1. HfSSe in P3m1: PET-OMAD-S+D3(BJ) (machine-learned potential) volume 21 Å³/atom
2. Y4Sb2S3 in P-43m: DFT (r2SCAN) volume 34 Å³/atom
3. rock-salt cadmium(II) selenide: PW91 volume 23 Å³/atom; vs lab value: CdSe (P63mc): volume = 28.05 Å³/atom (diffraction)
4. CsKSnCl6 in F-43m, -1.6% uniaxial strain along [001]: DFT (PBE) volume 32 Å³/atom
5. fcc palladium: PET-OMAD-S (machine-learned potential) volume 15 Å³/atom; vs lab value: volume = 14.71 Å³/atom (diffraction)
6. B5N4P in R3m, -3% biaxial strain in the (0001) plane: DFT (PBE) volume 7 Å³/atom
7. Al5GaAs6 in P31m: DFT (PBEsol) volume 23 Å³/atom
8. ordered InP0.5Sb0.5 in R3m: DFT (PBE) volume 31 Å³/atom
9. In4GaAlSb6 in Cm: DFT (LDA) volume 32 Å³/atom
10. MgAu2 in Fd-3m: SevenNet-0 (machine-learned potential) volume 20 Å³/atom
11. AuSi2N3 in Cmc2_1, +1.2% biaxial strain in the (100) plane: DFT (r2SCAN) volume 11 Å³/atom
12. AgAuO in P4/mmm: DFT (PBEsol) volume 16 Å³/atom